Calculated properties

formula	symmetry	system	method	remark	calculated energy gap [eV]	experiment
Ga5 N2 Sb3	R3m, No. 160	-	DFT-HSE06	-	0.0	-
Br3 Cs1 Pd1	C2/m, No. 12	-	DFT (LDA)	-	1.2	-
Rb2ScCl5	P4/mmm	on the lattice of Cs2ScCl5	r²SCAN+D3(BJ)-ATM+SOC	-	3.9	-
Al6 Ru1 Si2	P-62m, No. 189	at the lattice parameters of RuGa2Al6	TM	-	0.0	-
Be1 Bi1 O3	R3, No. 146	-	DD-r²SCANH	-	2.6	-
Al1 O6 W1 Y1	P312, No. 149	-	DFT-HSE06	-	4.5	-
P1 Si1	R3m, No. 160	external pressure of 4 GPa	HSE06+D3(BJ)	doubtful: the gap is so narrow that the bands may be crossed or inverted	0.1	P1 Si1 (Cmc21) at ambient pressure: band gap = 1.71 eV
Ta1 Zn3	P-6m2, No. 187	at the lattice parameters of TaAu3	DFT-HSE06	-	0.0	-
NbTiSi	I4/mmm	on the lattice of ZrTiSi	DFT-HSE06	-	0.0	-
ordered Ga0.5Al0.5BN2	R3m, No. 160	ε_biax = +2% in the (0001) plane, all other strains zero	DFT-HSE06	-	4.1	-
ordered MgGe0.5Si0.5Sb2	I-4, No. 82	-	r²SCAN+D3(BJ)-ATM	-	0.8	-
Bi2In2S5O	P1	-	DFT-HSE06	-	1.9	-
ordered Sr0.5Ca0.5SnTe2	P2/m, No. 10	-	DD-PBE0	-	1.5	-
Ir1 La4 Ru1	Cmmm, No. 65	-	DFT-HSE06	-	0.0	-
ordered In0.5Ga0.25Al0.25P	R3m, No. 160	-	vdW-DF3-opt2	-	0.8	In0.5Ga0.25Al0.25P (alloy, F-43m): band gap = 2.25 eV (disordered alloy, at direct-indirect crossover composition)
PtAu4	I4/m	+1.5% biaxial strain in the (100) plane	DFT (LDA)	-	0.0	-